First-principles data

According to r²SCAN+rVV10, orthorhombic CdBeS2 (space group Pna21, no. 33) has a bulk elastic modulus of 79 GPa.
At the r2SCAN level, trigonal Mg2Ag7Ga3 (space group P-3m1, no. 164) shows a bulk elastic modulus of 87 GPa.
At the r2SCAN level, monoclinic MgPtO2(OH)2 (space group C2/m, no. 12) shows a bulk elastic modulus of 110 GPa.
According to r²SCAN+rVV10, triclinic CrV5F24 (space group P-1, no. 2) has a bulk elastic modulus of 30 GPa.
At the r2SCAN level, Heusler Ni2NbSn shows a bulk elastic modulus of 189 GPa.
At the r2SCAN level, RuRhZn6 (space group Fm-3m) shows a bulk elastic modulus of 156 GPa.
According to r2SCAN, orthorhombic Y2Os3Si5 (space group Pnnm, no. 58) has a bulk elastic modulus of 177 GPa.
At the r²SCAN+rVV10 level, orthorhombic Ba4Sb2Te (space group Pbam, no. 55) shows a bulk elastic modulus of 25 GPa.
At the r2SCAN level, tetragonal SrNiBN (space group P4/nmm, no. 129) shows a bulk elastic modulus of 115 GPa.
According to r2SCAN, tetragonal Mg5Rh4Hg2 (space group I4/mmm, no. 139) has a bulk elastic modulus of 91 GPa.
At the r²SCAN+rVV10 level, rhombohedral CuGe3Se4 (space group R-3m, no. 166) shows a bulk elastic modulus of 34 GPa.
At the r²SCAN+U level, triclinic Cu5V12O30 (space group P-1, no. 2) shows a bulk elastic modulus of 106 GPa.
At the r2SCAN level, orthorhombic NaCoAl4 (space group Pmma, no. 51) shows a bulk elastic modulus of 67 GPa.
At the r²SCAN+U level, tetragonal Ni3MnO4 (space group I4/mmm, no. 139) shows a bulk elastic modulus of 197 GPa.
At the r²SCAN+rVV10 level, bismuthinite (bismuth sulfide) (space group Pnma, no. 62) shows a bulk elastic modulus of 36 GPa. Experiment gives it a bulk modulus of 38.9 GPa (powder, pressure-volume equation of state).
According to r2SCAN, triclinic MgMn4N5 (space group P1, no. 1) has a bulk elastic modulus of 132 GPa.
According to r2SCAN, rhombohedral Ni2InSnO6 (space group R3, no. 146) has a bulk elastic modulus of 183 GPa.
At the r²SCAN+D4 level, LiSbS2 (space group C2/m) shows a bulk elastic modulus of 35 GPa.
At the r2SCAN level, rhombohedral Ti5CN4 (space group R-3m, no. 166) shows a bulk elastic modulus of 289 GPa.
At the r2SCAN level, Sc2OsSi2 (space group C2/m) shows a bulk elastic modulus of 136 GPa.
According to r²SCAN+rVV10, trigonal BaBi2V4O16 (space group P-3, no. 147) has a bulk elastic modulus of 33 GPa.
At the r2SCAN level, monoclinic LuSiO2(BO3) (space group P21/c, no. 14) shows a bulk elastic modulus of 58 GPa.
According to r2SCAN, tetragonal MnGa4Al (space group I4/mcm, no. 140) has a bulk elastic modulus of 71 GPa.
At the r2SCAN level, monoclinic LiCa2Mg2AlN4 (space group C2/m, no. 12) shows a bulk elastic modulus of 115 GPa.
At the r2SCAN level, cubic Sr27O26Te (space group Fm-3m, no. 225) shows a bulk elastic modulus of 86 GPa.
According to r²SCAN+D4, GeAs2Te4 (space group R-3m) has a bulk elastic modulus of 37 GPa.
According to r2SCAN, tetragonal Ti3Ge (space group I-4, no. 82) has a bulk elastic modulus of 127 GPa.
According to r2SCAN, trigonal ZrTaBe2Si2 (space group P-3m1, no. 164) has a bulk elastic modulus of 166 GPa.
At the r2SCAN level, Ti7In2B12 (space group P-6m2) shows a bulk elastic modulus of 201 GPa.
At the r2SCAN level, monoclinic Ce2Mo3O12 (space group C2/c, no. 15) shows a bulk elastic modulus of 60 GPa.
According to r2SCAN, HgBe7Te8 (space group P-42m) has a bulk elastic modulus of 57 GPa.
According to r2SCAN, orthorhombic TiNbAl2 (space group Cmmm, no. 65) has a bulk elastic modulus of 138 GPa.